First-principles data

Formula & Space group & Case & Functional & Remark & V/N [Å^3/atom] & experiment \\
\hline
trigonal ordered Zr0.5Ti0.5Se2 & No. 164 & - & LDA & - & 21.6 & Zr0.5Ti0.5Se2 (P2/m): volume 23.13 Å³/atom (diffraction) \\
rock-salt RbCl & No. 225 & 3 GPa & r2SCAN & - & 31.8 & RbCl (Fm-3m) at ambient pressure: volume 35.63 Å³/atom (diffraction) \\
A7 Sb & - & 1.5 GPa & r2SCAN & - & 30.2 & Sb (R-3m) at ambient pressure: volume 30.21 Å³/atom (299 K, diffraction) \\
hexagonal ordered Ta0.5Nb0.5N & No. 187 & under biaxial strain of +2% in the (11-20) plane & PBE & - & 11.0 & - \\
monoclinic V2TiHfSi4 & No. 6 & - & r2SCAN & - & 14.5 & - \\
trigonal CoMgO2 & No. 156 & - & CHGNet 0.3.0 (machine-learned potential) & not the ground state & 12.3 & - \\
trigonal Ga6In2Se5S3 & No. 156 & -1.6% [11-20] uniaxial strain & PBE+D3(BJ) & - & 24.3 & - \\
rhombohedral NiCoW4 & No. 166 & 9 GPa & PBEsol & - & 14.9 & - \\
1H-AlCaSi & No. 187 & under biaxial strain of +1% in the (0001) plane & PBE & - & 22.7 & - \\
ZrGeO4 & Cmmm & - & PBE & - & 11.6 & ZrGeO4 (I41/a): volume 10.41 Å³/atom (diffraction) \\
CsCl-type LiHg & Pm-3m & - & r2SCAN & - & 18.3 & volume 17.76 Å³/atom (diffraction) \\
monoclinic NiFe7 & No. 12 & under biaxial strain of -2% in the (001) plane & LDA & - & 10.1 & - \\
In2GaAlN4 & Cm & +0.8% biaxial strain in the (001) plane & PBEsol & - & 13.2 & - \\
Zn2STe & P3m1 & at 1.5 GPa & PBEsol & - & 23.4 & - \\
monoclinic Zn6SeTe5 & No. 8 & - & PET-MAD-S 1.6 (machine-learned potential) & - & 27.5 & - \\
tetragonal HfZrPb2O6 & No. 123 & - & PBEsol & - & 14.1 & - \\